crystal, space group, system, functional, remark, highest Γ-point phonon frequency [cm-1], measured
cubic Nb3Zn, Pm-3m, -, r2SCAN, without LO-TO splitting, 242, -
rhombohedral V3Fe5, R32, -, PBEsol, doubtful; without LO-TO splitting, 302, -
CuC2N3, Cmcm, -1% biaxial strain in the (001) plane, rVV10, without LO-TO splitting, 2326, "unstrained CuC2N3 (Cmcm): highest zone-centre phonon = 2294 cm⁻¹ (powder, Raman and infrared spectroscopy)"
cubic ScCu4Ga, F-43m, -, r2SCAN, without LO-TO splitting, 342, -